Calculated properties

Al$_3$NiTi$_2$ (P6$_3$/mmc, #194) was studied in r²SCAN (remark: doubtful), where its atomic volume equals 14.8 Å^3/atom.
Hf$_2$N$_3$Sc$_2$ (C2/m, #12) was studied in GGA-PBEsol, where its atomic volume equals 13.0 Å^3/atom.
AuCu5AgIn2 (Cm) was studied in r²SCAN, where its atomic volume equals 14.9 Å^3/atom.
CsK3Hf4Te8 (R3m) was studied in BEEF-vdW, where its atomic volume equals 33.0 Å^3/atom.
F$_6$Tl$_2$V (Fm-3m, #225) was studied in r²SCAN, where its atomic volume equals 17.0 Å^3/atom.
Within GGA-PBEsol, MgTiCuIn (P4mm) is found to have an atomic volume of 17.2 Å^3/atom.
Within SevenNet-0 (machine-learned potential), CoGe$_8$Ir$_7$ (R3, #146) is found to have an atomic volume of 15.6 Å^3/atom.
Within EAM (force field), Ni$_3$PdPt (Pm, #6) is found to have an atomic volume of 12.4 Å^3/atom.
Within r²SCAN, AgK$_2$Sb (Cmcm, #63) is found to have an atomic volume of 34.3 Å^3/atom. When AgK2Sb (C2221) is measured, the volume is 33.97 Å³/atom (diffraction).
Pt$_3$S$_3$Se$_2$Te (Cm, #8) was studied in HSE06+D3(BJ), where its atomic volume equals 19.2 Å^3/atom.
Within PET-OMat-S (machine-learned potential), CrPt (P4/mmm, #123) is found to have an atomic volume of 13.5 Å^3/atom.
BeCr$_4$Ru$_8$Sn$_3$ (Pm-3m, #221) was studied in LDA (remark: not the ground state), where its atomic volume equals 13.5 Å^3/atom.
Within PET-MAD-S 1.6 (machine-learned potential), CaIn$_2$Ir (Cmcm, #63) is found to have an atomic volume of 22.4 Å^3/atom.
Within PET-MAD-S 1.6+D3(BJ) (machine-learned potential), CaCuFTe (P4/nmm, #129) is found to have an atomic volume of 18.5 Å^3/atom.
Rb2MgI4 (I4/mmm) was studied in PET-OMAD-S (machine-learned potential), where its atomic volume equals 42.4 Å^3/atom.
Within r²SCAN, Al$_5$Ni$_2$TaTi$_2$ (P4/mbm, #127) is found to have an atomic volume of 14.7 Å^3/atom.